Task: estimate the PW91 result for ZrMoN₂ (P6̄m2) (at 10 GPa).
Answer: N(E) within ~0.2 eV of EF 0.529 states/eV per atom and Fermi velocity averaged over the Fermi surface 2.706 10⁵ m/s

Task: estimate the LAK result for TiIn (P4/mmm) (-0.75% uniaxial strain along [100]).
Answer: N(E) within ~0.2 eV of EF 0.643 states/eV per atom and Fermi velocity averaged over the Fermi surface 4.434 10⁵ m/s

Task: estimate the WC result for Hf₃NbN₄ (R3̄m) (-2% biaxial strain in the (0001) plane) (remark: doubtful).
Answer: N(E) within ~0.2 eV of EF 0.353 states/eV per atom

Task: estimate the DFT-r2SCAN result for HfTiVN₃ (I4mm) (+1.2% biaxial strain in the (001) plane).
Answer: N(E) within ~0.2 eV of EF 0.529 states/eV per atom, strain energy 6.297 meV atom⁻¹ and average in-plane normal stress (+ tensile, − compressive) 7.811 GPa

Task: estimate the DFT-r2SCAN result for MoSi2-type HfPd₂.
Answer: N(E) within ~0.2 eV of EF 0.563 states/eV per atom and Fermi velocity averaged over the Fermi surface 4.388 10⁵ m/s

Q: What does revPBE give for PdCoO₂ delafossite (remark: doubtful)?
A: The N(E) within ~0.2 eV of EF is 0.176 states/eV per atom.

In experiments on unstrained MnSn2 (I4/mcm), the ordered moment is 2.33 μB (for Mn, neutron diffraction).
Q: What does LAK give for MnSn₂ (I4/mcm) (-1.5% biaxial strain in the (100) plane)?
A: The N(E) within ~0.2 eV of EF is 0.417 states/eV per atom, the spin polarization near the Fermi level is -16.74 % and the largest local spin magnetic moment μ_spin is 2.963 μB.

Q: What does optB88-vdW give for CaGa₂ (P6₃/mmc) (+1% biaxial strain in the (0001) plane)?
A: The N(E) within ~0.2 eV of EF is 0.127 states/eV per atom.